Computed values

Task: estimate the PET-OMat-S (machine-learned potential) result for Al1 Ir1 Y1 (P$\bar{6}$2m).
Answer: cell volume per atom 19.3 Å³/atom

Task: estimate the WC result for Bi2 Rb2 S1 Sc2 (I4/mmm) (remark: doubtful: it includes the strain energy of another functional's geometry).
Answer: formation energy -1.08 eV/atom

Q: What does hybrid DFT (HSE06) give for MgPtGa (I4mm)?
A: The theoretical electronic band gap is 0.00 eV.

Task: estimate the GLLB-SC result for C6N4 (P21/c) (remark: doubtful).
Answer: directionally averaged hole effective mass (harmonic mean) 2.297 m₀

In experiments on unstrained TiSe2 (1T, normal (undistorted) phase, P-3m1), the band gap is 0.08 eV (single crystal, ARPES).
Q: What does DFT-LDA give for 1T-TiSe$_2$ (uniaxial strain ∥ [1$\bar{1}$00]: -0.75%)?
A: The theoretical electronic band gap is 0.00 eV.

Q: What does DFT (PBEsol) give for Cu1 Ni4 Ta3 (Pmmm)?
A: The cell volume per atom is 13.2 Å³/atom.

Q: What does PET-OMat-S (machine-learned potential) give for Nb2 P1 (Pnma)?
A: The K$_0$ is 194 GPa.

Task: estimate the SOGGA result for Fe2PtAl3 (P4/mmm) (-1% uniaxial strain along [100]).
Answer: cell volume per atom 12.2 Å³/atom

As measured, unstrained La2 O3 (Ia-3) has a volume of 18.62 Å³/atom (diffraction).
Task: estimate the PET-OMat-S+D3(BJ) (machine-learned potential) result for La2 O3 (Pnma) ((100) plane strained biaxially by +0.5%).
Answer: cell volume per atom 15.7 Å³/atom

Task: estimate the HSE06+D3 result for At2 Sr1 (P$\bar{3}$m1) (at the lattice parameters of CaAt$_2$).
Answer: theoretical minimum direct band gap 3.936 eV, G$_{Hill}$ 6.57 GPa, Young's modulus (Voigt–Reuss–Hill average) 17.32 GPa, elastic tensor component C$_{11}$ 29.68 GPa, elastic tensor component C$_{12}$ 11.19 GPa and elastic tensor component C$_{13}$ 10.08 GPa

Q: What does TM give for Fe1 Mg1 Sc2 (P4/mmm) ((001) plane strained biaxially by -2%) (remark: doubtful)?
A: The density of electronic states g(E) within roughly 0.2 eV on either side of the Fermi level is 0.388 states/eV per atom and the avg. Fermi velocity v$_F$ is 3.357 10⁵ m/s.

Task: estimate the MACE-MPA-0 (machine-learned potential) result for Cu4 Mo1 Ti5 (P4/mmm).
Answer: formation energy -0.09 eV/atom

Q: What does hybrid DFT (HSE06) give for Mg2 S1 Se1 Te6 Zn6 (Cm)?
A: The ρ is 4.906 g/cm³, the mean nearest-neighbor separation is 2.570 Å, the unit-cell edge length a is 28.05 Å, the lattice constant b is 4.294 Å, the c is 7.433 Å and the lattice angle β of the conventional cell is 95.04 deg.

Q: What does CHGNet 0.3.0 (machine-learned potential) give for Ba3 Cu1 Fe2 O8 (Pmmm) (remark: without LO-TO splitting)?
A: The ω$_{max}$(Γ) is 588 cm^-1.

Task: estimate the DSH result for VCdBr4 (C2/m) (spins up-up-down).
Answer: magnetic moment 0.17 Bohr magnetons per atom

Task: estimate the r2SCANh result for C$_{14}$H$_8$Hg$_2$I$_4$S$_6$ (P$\bar{1}$).
Answer: theoretical electronic band gap 2.65 eV

Q: What does TASK give for Ge4 Pb1 (R$\bar{3}$m) (at the lattice parameters of SnGe$_4$)?
A: The density of electronic states g(E) within roughly 0.2 eV on either side of the Fermi level is 0.167 states/eV per atom.

Task: estimate the DFT-LDA result for K1 Na1 Rb1 Sb1 (P$\bar{3}$m1).
Answer: directionally averaged hole effective mass (harmonic mean) 0.666 m₀

Task: estimate the DFT-LDA result for FeSn2C6P6 (P-31m) (remark: doubtful: it includes the strain energy of another functional's geometry).
Answer: formation energy 1.16 eV/atom

Task: estimate the PET-MAD-S 1.6 (machine-learned potential) result for Be1 Cd3 S2 Te2 (Pmm2).
Answer: G$_{Hill}$ 19.01 GPa, Young's modulus (Voigt–Reuss–Hill average) 50.84 GPa, ν$_H$ 0.337, polycrystalline longitudinal elastic wave velocity v$_l$ 3.866 km/s, v$_t$ (polycrystal) 1.917 km/s and elastic Debye temperature θ$_D$ 214.3 K

Q: What does DFT (r2SCAN) give for Ir1 K1 Te2 (P$\bar{3}$m1)?
A: The formation energy is -0.65 eV/atom.

Task: estimate the PET-OMat-S (machine-learned potential) result for Ge5 Pb3 Se2 Te6 (Cm).
Answer: K$_0$ 28 GPa

Task: estimate the DFT (PBEsol) result for Mn3Pt12Cu (P4/mmm).
Answer: K$_0$ 252 GPa

Q: What does DFT (r2SCAN) give for Pb3Si13 (R3m) (+1.5% uniaxial strain along [0001])?
A: The mean ε$_{trans}$ is -0.300 %.

Q: What does DFT (r2SCAN) give for RuCu3Ga5 (I-4m2)?
A: The density of electronic states g(E) within roughly 0.2 eV on either side of the Fermi level is 0.421 states/eV per atom.

Q: What does hybrid DFT (HSE06) give for Al1 P1 Rb1 (C2/m) (uniaxial [010] strain of +1.6%, laterally clamped)?
A: The mean nearest-neighbor separation is 2.703 Å, the minimum distance from Rb to its nearest neighbors is 3.194 Å and the d$_{max}$ from Rb to its first coordination shell is 4.019 Å.

Q: What does DFT (PBEsol) give for FeIr4Ni2Pd (Pm)?
A: The cell volume per atom is 13.0 Å³/atom.

Q: What does DFT (r2SCAN) give for Cu6 Pb1 Se8 W1 (F$\bar{4}$3m)?
A: The cell volume per atom is 23.0 Å³/atom.

Q: What does hybrid DFT (HSE06) give for C2 Hf2 Mo1 N1 (Imm2)?
A: The cell volume per atom is 11.4 Å³/atom.

Task: estimate the WC result for Cu2HgSiSe4 (Pmn21) (remark: doubtful: it includes the strain energy of another functional's geometry).
Answer: formation energy -0.26 eV/atom

Q: What does optB88-vdW give for Au1 In2 Ti3 (P4/mmm) (+3% biaxial strain in (001), no Poisson relaxation)?
A: The density of electronic states g(E) within roughly 0.2 eV on either side of the Fermi level is 0.983 states/eV per atom.

Task: estimate the GFN1-xTB (tight binding) result for Hg1 Pb4 Te5 (I4/mmm) ((001) plane strained biaxially by +2%).
Answer: strain energy per atom 18.96 meV/atom and average in-plane normal stress (+ tensile, − compressive) 4.916 GPa